PdPtNi$_{2}$ [I4/mmm]
functional: PW91
net magnetic moment: 0.5 μB/atom

CdNiCl4 [C2/m], +2.4% uniaxial strain along [010]
functional: DFT (LDA)
net magnetic moment: 0.3 μB/atom

Pt$_{5}$Nd [P6/mmm], uniaxial strain ε = +2% along [0001]
functional: DFT-PBE
net magnetic moment: 0.5 μB/atom

MnNbSi2 [P21], -0.8% uniaxial strain along [010]
functional: DFT-PBEsol
net magnetic moment: 0.3 μB/atom

Fe$_{5}$B$_{2}$Si [I4/mcm], (001) biaxial strain, ε = -1.6%
functional: DFT-PBE
net magnetic moment: 1.0 μB/atom
measured: unstrained Fe5B2Si (tetragonal Cr5B3 type, I4/mcm): saturation moment per atom 1.133 μB (ceramic, 5 K, SQUID magnetometry)

CoZnO2 [Cm], -2% biaxial strain in the (001) plane
functional: BLYP
net magnetic moment: 0.8 μB/atom

iron diselenide [P$\bar{3}$m1]
functional: PBE+D3(BJ)
remark: not the ground state
net magnetic moment: 0.5 μB/atom

vanadium diselenide, nanosheet
functional: DFT-PBEsol
net magnetic moment: 0.3 μB/atom

MnSc$_{2}$S$_{4}$Cl$_{2}$ [I4/mmm], sheared by +2.25% between the [110] and [001] axes
functional: DFT (LDA)
net magnetic moment: 0.3 μB/atom

FeCuC$_{2}$O$_{6}$ [R$\bar{3}$], (0001) biaxial strain, ε = -2.25%
functional: WC
net magnetic moment: 0.5 μB/atom

CrCeBa$_{2}$S$_{6}$ [P4/mmm]
functional: DFT-PBEsol
net magnetic moment: 0.3 μB/atom

VTiO4 [Cmmm], on the lattice of ZrTiO4
functional: DFT-PBEsol
net magnetic moment: 0.2 μB/atom